Within AM05, olivine-type GeMg2Se4 is found to have a volume per atom of 23.9 Å3/atom.

Within r2SCAN+D3, palmierite-type O8P2Sr3 is found to have a volume per atom of 12.6 Å3/atom. Experimentally, O8P2Sr3 (R-3m) has a volume of 12.76 Å³/atom (diffraction).

HoPt3 (Pm-3m) was studied in optB88-vdW, where its volume per atom equals 17.4 Å3/atom. As measured, it has a volume of 16.78 Å³/atom (diffraction).

Within r2SCAN+D3, Cl2CuO2Sr2 (I4/mmm) is found to have a volume per atom of 17.3 Å3/atom. As measured, it has a volume of 17.63 Å³/atom (diffraction).

Within vdW-DF2, ZrW2O8 (P213) is found to have a volume per atom of 18.8 Å3/atom. Experiment gives it a volume of 17.44 Å³/atom (diffraction).

Within LAK, CeSn3 (Pm-3m) is found to have a volume per atom of 28.2 Å3/atom. Experimentally, CeSn3 (Pm-3m) has a volume of 26.14 Å³/atom (diffraction).

AgInTe2 (I-42d) was studied in BEEF-vdW, where its volume per atom equals 36.2 Å3/atom. Experimentally, it has a volume of 33.02 Å³/atom (diffraction).

inverse Heusler CoFe2Ga was studied in HSE06+D3, where its volume per atom equals 11.8 Å3/atom. In experiments on CoFe2Ga (Fm-3m), the volume is 11.99 Å³/atom (diffraction).